Computed values

Task: estimate the DFT (LDA) result for a (001)-oriented SeS surface (space group P4/mmm, no. 123) (13.7 Å thick film).
Answer: WF 5.33 eV

Task: estimate the DFT-PBEsol result for a (101̄0)-oriented ε-TaN surface (space group P6̄2m, no. 189) (12.0 Å thick film).
Answer: WF 4.45 eV
In experiments on TaN (phase not stated), the work function is 4.3 eV (film, approximate, gate metal).

Q: What does PBE+D3(BJ) give for a nanosheet of NbTaS₂Se₂ (space group C2/m, no. 12) (1 layer thick)?
A: The WF is 4.97 eV.

Task: estimate the DFT (LDA) result for a nanosheet of ordered Hf₀.₅Zr₀.₅Se₃ (space group Pm, no. 6) (2-layer).
Answer: WF 5.50 eV

Q: What does r2SCAN+rVV10 give for a nanosheet of C (space group R3̄m, no. 166) (1 layer thick) (remark: doubtful)?
A: The WF is 4.27 eV.
As measured, C (graphene, P63/mmc) has a work function of 4.34 eV (monolayer, film).

Q: What does DFT-PBEsol give for a (111)-oriented CdZr₃ surface (space group Pm3̄m, no. 221) (5.1 Å thick film)?
A: The WF is 4.02 eV.

Task: estimate the r2SCAN+D3(BJ) result for a (111)-oriented Au surface (space group Fm3̄m, no. 225) (21.2 Å thick film).
Answer: WF 5.18 eV
Experiment gives it a work function of 5.31 eV ((111) face).

Task: estimate the DFT-PBEsol result for a (001)-oriented film of ScN (ca. 11 Å thick, outermost scandium exchanged for titanium).
Answer: WF 3.12 eV

Task: estimate the BLYP result for a (112̄0)-oriented ordered Ta₀.₅Nb₀.₅C surface (space group P6̄m2, no. 187) (5.5 Å thick film).
Answer: WF 3.40 eV

Task: estimate the DFT (LDA) result for a nanosheet of CrBiS₂Br₂ (space group Pmm2, no. 25) (1 layer thick) (remark: doubtful).
Answer: WF 6.17 eV

Task: estimate the DFT-PBEsol result for a (001)-oriented D1a Ni₄Mo surface (5.3 Å thick film).
Answer: WF 4.81 eV

Task: estimate the DFT-PBEsol result for a (110)-oriented NiCoSi₂ surface (space group Pmc2₁, no. 26) (8.2 Å thick film).
Answer: WF 4.54 eV

Task: estimate the DFT-PBEsol result for a (110) film of CoTi (about 12 Å thick, with Ga for the outermost Ti).
Answer: WF 4.87 eV

Q: What does PBE+rVV10L give for a (100)-oriented Ni₂YB₂C surface (space group I4/mmm, no. 139) (7.1 Å thick film)?
A: The WF is 4.17 eV.

Q: What does DFT (r2SCAN) give for a (001)-oriented rock-salt ZrN surface (11.4 Å thick film)?
A: The WF is 2.17 eV.
Experiment gives ZrN (Fm-3m) a work function of 3.9 eV.

Task: estimate the DFT-PBEsol result for the (10-10) surface of TiPdGe (space group P-62m) (15.1 Å film).
Answer: WF 4.53 eV